Calculated properties

cubic lead hafnate; DFT-PBEsol; shear modulus (VRH average) 92.81 GPa; VRH Young's modulus 237.9 GPa; second-order elastic constant C11 357.8 GPa; second-order elastic constant C12 93.15 GPa; second-order elastic constant C44 72.96 GPa
Al₃PAs₂ (P3m1), (0001) in-plane biaxial strain of +1.5%; GFN1-xTB (tight binding); E_strain 4.085 meV/atom; average of the two in-plane principal stresses (tension taken as positive) 1.982 GPa
MgB₂ZrO₆ (R3̄); MACE-MPA-0 (machine-learned potential) (remark: without LO-TO splitting); highest-frequency Γ mode without LO–TO splitting 1180 1/cm
InGaS₂ (P6̄m2), +3% axial strain in the [0001] direction; PBE+D3(BJ); a-axis length 3.719 Å; lattice parameter c 16.32 Å; density 4.226 g cm⁻³; mean nearest-neighbor separation 2.442 Å; distance from sulfur to the closest atom in its first coordination shell 2.383 Å; distance from S to its farthest first-shell neighbor 2.502 Å
Sr₂HfTaO₆ (I4/m); DFT (LDA); D(E) averaged from about 0.2 eV below to about 0.2 eV above EF 0.213 states/eV per atom
Magnéli phase V5O9 (P-1), +1.6% biaxial strain in the (001) plane; DFT-PBEsol; mean atomic volume 10.0 Å^3/atom [experiment: unstrained V5O9 (P-1): volume 9.99 Å³/atom (diffraction)]
PbGe₂ (P6̄m2); rSCAN (remark: doubtful: it includes the strain energy of another functional's geometry); formation energy per atom 0.24 eV per atom
Li₂AgF₃ (P3̄m1); WC; formation energy per atom -2.37 eV per atom
NaMn₂InS₄ (I4̄2m); DFT-HSE06; total magnetic moment per atom 0.00 Bohr magnetons per atom
WMoSe₄ (P6̄m2), under biaxial strain of -3.6% in the (0001) plane, other dimensions fixed; HSE06@PBE (remark: doubtful: the step to a band edge, which was taken from another method's bands, may not hold here); calculated band gap 1.29 eV [experiment: Mo0.5W0.5Se2 (monolayer, P63/mmc): optical gap 1.57 eV (monolayer, 300 K, photoluminescence)]
NaTaSO₂ (P4/mmm), (110) in-plane biaxial strain of -2%; DFT (LDA); a-axis length 3.886 Å; lattice parameter c 4.815 Å; density 6.123 g cm⁻³; mean nearest-neighbor separation 2.188 Å; distance from sodium to the closest atom in its first coordination shell 2.701 Å; distance from Na to its farthest first-shell neighbor 2.794 Å
alpha-Ti (P63/mmc), +3.6% shear strain between [0001] and [1-100]; revPBE; D(E) averaged from about 0.2 eV below to about 0.2 eV above EF 1.117 states/eV per atom; average Fermi velocity 2.633 10⁵ m/s; E_strain 3.389 meV/atom; τ 1.628 GPa
GaY₂N₃ (P3m1); PET-OMAD-S (machine-learned potential); formation energy per atom -1.16 eV per atom
AlB3N4 (Imm2), at 0.5 GPa; PBE+D3(BJ); mean atomic volume 10.1 Å^3/atom
ScInSiGeO₇ (P1); r2SCAN+D3(BJ)-ATM; hole conductivity effective mass (directional harmonic mean) 2.119 m₀
SbSeS (C2/m), P = 1 GPa; PBE+D3(BJ); mean atomic volume 23.4 Å^3/atom
MgZn₂O₃ (Cm), Cm configuration, 44% heteroatomic pairs; DFT-PBEsol (remark: doubtful: it includes the strain energy of another functional's geometry); configurational energy relative to the ordered Cm structure containing 39% unlike pairs -1.609 meV/atom
iridium triphosphide (IrP₃) (Im3̄), lattice parameters set to IrAs₃ values; DFT-PBEsol; ν (Hill average) 0.065; longitudinal wave speed cL in a polycrystal 5.567 km s⁻¹; vt (polycrystal) 3.798 km s⁻¹; θD^el 461.1 K
HfWN2 (P-3m1); MACE-MPA-0 (machine-learned potential) (remark: without LO-TO splitting); highest-frequency Γ mode without LO–TO splitting 422 1/cm
GaAlAsSb (R3m), (0001) in-plane biaxial strain of +2.4%; DFT (LDA); E_strain 11.08 meV/atom; average of the two in-plane principal stresses (tension taken as positive) 2.891 GPa
GeSiN₂O (Cc); DFT-PBEsol; lowest optical-branch frequency at the BZ center (negative for an imaginary mode) 164.2 1/cm; direction-averaged optical dielectric constant 3.712; directionally averaged long-wavelength refractive index 1.927
Zn₂STe (R3m); DFT-PBEsol; calculated band gap 0.27 eV [experiment: ZnS0.5Te0.5 (alloy): band gap 2.36 eV]
BiFe₂AlO₆ (R3), (0001) in-plane biaxial strain of -2.4%; SCAN; total magnetic moment per atom 0.00 Bohr magnetons per atom
HfCo₂Cu (P3m1); DFT-PBE; D(E) averaged from about 0.2 eV below to about 0.2 eV above EF 0.882 states/eV per atom; average Fermi velocity 2.798 10⁵ m/s; spin polarization near the Fermi level -42.16 %; maximum local spin moment 1.751 Bohr magnetons